First-principles data

CrB-type nickel monoboride | r²SCAN+rVV10 | volume per atom: 7.8 Å³/atom [measured: volume = 8.02 Å³/atom (diffraction)]
tungsten tetraboride [#194] | HSE06+D3 | formation energy from the elements: -0.27 eV/atom
periclase (magnesia), using the r²SCAN-relaxed structure | G₀W₀@r²SCAN | calculated electronic band gap: 8.12 eV [measured: band gap = 7.8 eV (magnesia)]
LaB6 [Pm-3m] | PBEsol | cell parameter a: 4.130 Å [measured: a = 4.16 Å (CaB6 type (D21))]